DFT results

- YHBr$_2$ (space group P6$_3$/mmc), +2.4% equibiaxial strain in (0001): HSE06+D3 computed band gap 4.59 eV
- CsRb$_3$Mg$_4$Bi$_4$ (space group I4mm): r²SCAN computed band gap 0.85 eV
- TiPd$_4$ (space group I4/m): LDA computed band gap 0.00 eV
- Y$_2$ZrN$_3$ (space group P$\bar{3}$m1): PBEsol+SOC computed band gap 0.00 eV
- InPS (space group P2$_1$/m): r²SCAN computed band gap 0.00 eV
- Hg$_4$SSe$_2$Te (space group R3m): AM05 computed band gap 0.00 eV
- Sc3Ru2Al (space group P4/mmm): SG4 computed band gap 0.00 eV
- Cs$_2$RbRhCl$_6$ (space group Fm$\bar{3}$m), strained +3% in shear between [110] and [001]: LMBJ computed band gap 2.90 eV
- Mg4TaNbN6 (space group Cm), at 7.5 GPa: DD-RSH-CAM computed band gap 3.27 eV
- W$_2$Mo$_4$RuIr (space group Pmmm): vdW-DF2 computed band gap 0.00 eV
- Hf2NbRh6Zn3 (space group Immm): HSE06 computed band gap 0.00 eV
- MoTa$_2$V$_3$C$_3$ (space group P3m1): HSE06 computed band gap 0.00 eV
- Ti$_3$Ag$_4$ (space group I4/mmm): HISS computed band gap 0.00 eV
- pyroxene-type BiGaO$_3$: N12-SX computed band gap 3.42 eV
- In$_3$Al$_2$P$_2$Sb$_3$ (space group R3m), in the In$_3$Ga$_2$P$_2$Sb$_3$ lattice: HSE03+SOC computed band gap 0.00 eV
- ordered Al$_{0.5}$Ga$_{0.5}$O (space group Imm2): r²SCAN+D3(BJ)-ATM computed band gap 3.11 eV
- CdGaSbTe (space group R3m): PBEsol computed band gap 0.00 eV
- Ta$_4$GeC$_2$P (space group P$\bar{6}$m2): HSE06 computed band gap 0.00 eV
- Cu$_2$HgSiSe$_2$S$_2$ (space group Fmm2): evGW0@r²SCAN computed band gap 0.95 eV
- stannite-type Cu$_2$CdSiTe$_4$, -3% axial strain in the [100] direction: sX-LDA computed band gap 1.24 eV
- silver thioaluminate (AgAlS$_2$) (space group P3m1), -0.75% equibiaxial strain in (11$\bar{2}$0): DD-RSH-CAM computed band gap 2.99 eV [experiment: unstrained AgAlS2 (chalcopyrite, I-42d): band gap 3.13 eV]
- rocksalt cadmium monosulfide: HSE06 computed band gap 1.21 eV [experiment: CdS (greenockite, P63mc): band gap 2.4 eV]
- HfSnS$_3$Te (space group P3m1), in the TiSnS$_3$Te lattice: HSE06+D3(BJ) computed band gap 0.00 eV
- CsRb$_2$MgBr$_5$ (space group Immm), +0.75% equibiaxial strain in (100): HSE06 computed band gap 4.96 eV
- CaCu3Si (space group I4mm): mBEEF computed band gap 0.00 eV
- barium indium oxide (Ba$_2$In$_2$O$_5$) (space group Ima2), +1% equibiaxial strain in (001): r²SCAN computed band gap 1.34 eV [experiment: Ba2In2O5 (Ima2): optical gap 2.94 eV (at an unstated temperature, by diffuse reflectance spectroscopy, on a polycrystal)]
- Li$_2$Mg$_2$TlGaO$_6$ (space group C2): DD-r²SCANH computed band gap 4.19 eV
- Ga$_3$AlN$_2$P$_2$ (space group Cm): SCAN+rVV10 computed band gap 0.39 eV
- Cs2KInCl4 (space group P2/m): r²SCAN computed band gap 3.49 eV
- CuAgGa$_2$Br$_8$ (space group C2), at p = 3 GPa: r²SCAN computed band gap 2.21 eV
- cobalt metaborate (CoB$_2$O$_4$) (space group C2/c): HSE06 (remark: not the ground state) computed band gap 3.98 eV
- Cd$_4$HgS$_3$Te$_2$ (space group R3m), strained +6.75% in shear between [11$\bar{2}$0] and [1$\bar{1}$00]: HSE06 computed band gap 0.17 eV